Calculated properties

We ran DFT-PBEsol on Cs3RbNi2O4 (Amm2) and found that its net spin moment is 0.40 μ_B/atom. We ran DFT-PBEsol on TiAlC₂ (P3m1) (same cell size and shape as WAlC₂) (remark: doubtful: two programs disagree under PBEsol) and found that its net spin moment is 0.20 μ_B/atom. We ran rVV10 on LiScNiGe (F-43m) (same cell size and shape as LiScNiSi) and found that its net spin moment is 0.00 μ_B/atom. When Sr2IrRuFe2Pb4 (C222) is calculated with LDA+SOC, the net spin moment is 0.43 μ_B/atom. We ran DFT-PBEsol on SrPbFeNbO₆ (F-43m) (remark: not the ground state; doubtful: two programs disagree under PBEsol) and found that its net spin moment is 0.47 μ_B/atom. When Ru2Co2Ni (P2/m) (-1% biaxial strain in the (001) plane) is calculated with rev-vdW-DF2, the net spin moment is 0.72 μ_B/atom. When Mn₃Pt (Pm-3m) (biaxially strained by +3% in the (110) plane) is calculated with DFT-HSE06, the net spin moment is 3.00 μ_B/atom. When Li₂ReCl₆ (R-3) is calculated with r2SCAN+D3(BJ), the net spin moment is 0.33 μ_B/atom. When TiFeCoSi (F-43m) is calculated with DFT-r2SCAN, the net spin moment is 0.25 μ_B/atom. When TiFeCoSi (F-43m) is measured, the saturation moment per atom is 0.3108 μB (magnetometry). When Mn2InSn (P4/mmm) is calculated with rev-vdW-DF2 (remark: not the ground state), the net spin moment is 1.49 μ_B/atom. When PtPd3Mn4 (I4/mmm) (-3.6% uniaxial strain along [100]) is calculated with DFT-PBEsol, the net spin moment is 0.00 μ_B/atom. When AuO₂F₆ (P-1) (under an applied pressure of 1 GPa) is calculated with vdW-DF-C09, the net spin moment is 0.11 μ_B/atom. When TiV₂SnS₈ (P2/m) is calculated with DFT-PBEsol, the net spin moment is 0.15 μ_B/atom. We ran DFT-r2SCAN on vanadium diselenide (R3m) (under an applied pressure of 4 GPa) and found that its net spin moment is 0.32 μ_B/atom. We ran DFT-HSE06 on WRuCoNi (Pmmm) (biaxially strained by +3% in the (001) plane) and found that its net spin moment is 0.46 μ_B/atom. When VRhSb (F-43m) (under an applied pressure of 2.5 GPa) is calculated with DFT (LDA), the net spin moment is 0.33 μ_B/atom. We ran OFR2 on Hf₂Mn₃Fe (R-3m) (uniaxial strain ∥ [0001]: +1%) and found that its net spin moment is 0.60 μ_B/atom. When VWS₃Se (P3m1) is calculated with rVV10, the net spin moment is 0.15 μ_B/atom. We ran DFT-HSE06 on PRhF₆ (R-3) and found that its net spin moment is 0.25 μ_B/atom. We ran DFT-PBEsol on Sc6Co2Ni3Pt (I4mm) and found that its net spin moment is 0.05 μ_B/atom. When chromium sulfide bromide (Pmmn) is calculated with rVV10+SOC, the net spin moment is 1.00 μ_B/atom. In experiments on it, the saturation moment per atom is 0.9167 μB (orthorhombic layered van der Waals, single crystal, in a saturating field, magnetization). We ran DFT-HSE06 on Fe₂Pd₄CuPt (Cmmm) and found that its net spin moment is 1.04 μ_B/atom. When VInAsF₆ (P3) is calculated with DFT-PBEsol, the net spin moment is 0.33 μ_B/atom. We ran DFT-HSE06 on Sc₃CoIn₂ (P4/mmm) (biaxially strained by -2.4% in the (110) plane) and found that its net spin moment is 0.11 μ_B/atom. When Fe2O5 (C2/m) is calculated with HSE03 (remark: not the ground state), the net spin moment is 0.99 μ_B/atom. When Mn3Co4Ge2 (P-3m1) is calculated with PBEsol+SOC, the net spin moment is 1.39 μ_B/atom. When MnFe₂Ni (R-3m) is calculated with optB88-vdW, the net spin moment is 2.20 μ_B/atom. When Mn₄SSe₃ (Cm) (same cell size and shape as Zn₄SSe₃) is calculated with r2SCAN+rVV10, the net spin moment is 2.49 μ_B/atom. We ran DFT-r2SCAN on FeIrRhGe (F-43m) and found that its net spin moment is 1.10 μ_B/atom. When CaMn₂Sn₂ (I4/mmm) (same cell size and shape as BaMn₂Sn₂) is calculated with SCAN+rVV10, the net spin moment is 0.00 μ_B/atom. We ran DFT-r2SCAN on Li₃RhO₄ (Cmmm) (remark: not the ground state) and found that its net spin moment is 0.25 μ_B/atom. We ran DFT-PBEsol on MnFe₂ZnN (P4/mmm) (biaxially strained by +2% in the (110) plane) and found that its net spin moment is 0.78 μ_B/atom.